According to PBEsol, LiBeIrCu [F-43m] has a lattice constant a of 5.547 angstrom, a density of 10.58 g/cm3, an avg. NN distance r_NN of 2.402 angstrom and a minimum interatomic distance of 2.402 angstrom.
At the HSEsol level, a (100)-oriented slab of PaSb₂ (protactinium diantimonide) (thickness ~9 Å, As replacing the outermost Sb atoms) shows an ionization potential of 4.47 eV.
At the PBE level, ZnFeNiO4 [Imma] shows a lattice constant a of 5.804 angstrom, a cell length b of 5.826 angstrom and a c lattice constant of 8.361 angstrom.
At the PBE level, M'-yttrium orthotantalate(010) (16.3 Å thin film) shows a calculated E_gap of 4.15 eV. As measured, YTaO4 (P2/c) has an optical gap of 5.1 eV (at an unstated temperature, from absorption and luminescence, on a powder).
At the PBE+D3 level, germanium substituting for antimony (next to 4 Ga) in ordered In₀.₂Ga₀.₄Al₀.₄Sb [R3m] (dopant: Ge, 6.67%) shows a calculated energy separation between the highest filled and lowest empty states of 0.000 eV.
At the LDA level, Ga₂AlSbAs₂(112̄0) [P3m1] (6.2 Å thin film) (remark: doubtful: the gap is so narrow that the bands may be crossed or inverted) shows a calculated E_g^dir of 0.278 eV.
According to PBE, the neutral cadmium vacancy (next to 4 Te) in Cd₃SeTe₂ [P6₃mc] (periodic cell with 36 atoms) has an average displacement of first-nearest-neighbor atoms away from the defect site of -0.278 angstrom and a largest displacement of a host atom of 0.289 angstrom.
At the PBE level, a neutral interstitial lithium atom in coesite (silicon(IV) oxide) (periodic cell with 24 atoms) shows a largest displacement of a host atom of 0.155 angstrom.
At the PBE level, a (111)-oriented slab of LiCd (with a thickness of about 8 Å) shows a work function φ of 3.96 eV.
According to PBE, silicon substituting for gallium in Nb₃Ga₂ [P4/mbm] (dopant: Si, 25%) has a DOS within ~0.4 eV of E_F of 0.396 states/eV per atom.
According to RPBE, a neutral O vacancy (next to 2 Cu) in Na3Cu5O4 [Cm] (24-atom cell, from the pure elements) (remark: doubtful: it includes the strain energy of another functional's geometry) has a formation energy E_f of 3.22 eV.
According to PBE, the (100) facet of ZnSnN₂ (zinc tin nitride) [Pca2₁] (8.9 Å thin film) has a calculated E_g^dir of 0.355 eV.
According to MACE-MPA-0 (machine-learned potential), Ge substituting for Ga in InGaZnO4 [R3m] (1 in 4) has a ΔE_sub of 1.15 eV.
At the PBEsol level, the neutral vanadium vacancy in HfVO₄ [Cmmm] (periodic cell with 24 atoms) shows an average displacement of first-nearest-neighbor atoms away from the defect site of 0.194 angstrom and a largest displacement of a host atom of 0.336 angstrom.
At the PBEsol level, rock-salt vanadium(IV) carbide(001) [Fm3̄m] (12.3 Å thin film) shows a DOS within ~0.2 eV of E_F of 0.541 states/eV per atom.
According to PBEsol, ScAu₂ [I4/mmm] has a DOS within ~0.4 eV of E_F of 0.344 states/eV per atom.
According to PBE, ordered In₀.₅Al₀.₅P₀.₅Sb₀.₅ [P3m1] has a lattice constant a of 4.301 angstrom and a c lattice constant of 7.050 angstrom.
At the PBE+D3(BJ) level, a two-dimensional structure of Ga₃Te₂Se [Cm] (layer count 1) shows a cleavage energy of 0.32 J/m².
At the PBEsol level, MgZn2-type HfAl₂(101̄0) (9.0 Å thin film) shows an avg. NN distance r_NN of 2.705 angstrom, a z_max − z_min of the slab's atomic positions of 8.002 angstrom and a minimum interatomic distance of 2.457 angstrom.
According to PBEsol, ordered Hf₀.₅Ti₀.₅NbC₂(010) [C2/m] (6.3 Å thin film) has a calculated E_gap of 0.00 eV.
At the r2SCAN level, SrZn₂Sb₂ [P3̄m1] shows a DOS within ~0.4 eV of E_F of 0.033 states/eV per atom.
At the MS2 level, Fe₂CoNiB₄ [Pm] shows a DOS within ~0.4 eV of E_F of 0.417 states/eV per atom, a spin polarization near E_F of -24.66 % and a maximum spin magnetic moment on a single atom of 1.031 μ_B.
According to r2SCAN, the (001) surface of rock-salt NbC [Fm-3m] (13.5 Å film) has a calculated E_gap of 0.00 eV. In experiments on bulk NbC (NaCl type, Fm-3m), the band gap is 0 eV (a metal, no gap).
According to r2SCAN, a neutral H interstitial in InAlGa2O6 [P1] (30-atom cell) has a largest displacement of a host atom of 0.249 angstrom.